Computed values

compound; space group; system; method; remark; result; experiment
CuMg2Zr; #139; -; GGA-PBEsol; -; formation energy -0.1 eV/atom; -
C3Si2; #12; -; GFN1-xTB (tight binding); -; volume 10 Å³/atom; -
α-strontium aluminate; -; -1.5% biaxial strain in (100), no Poisson relaxation; GGA-PBEsol; -; calculated smallest direct gap 4.380 eV; unstrained SrAl2O4 (P21): band gap 6.5 eV
Rb3ReO4; Imm2; +2.4% uniaxial strain along [001]; GGA-PBEsol; doubtful; extinction coefficient at 193 nm 0.671; -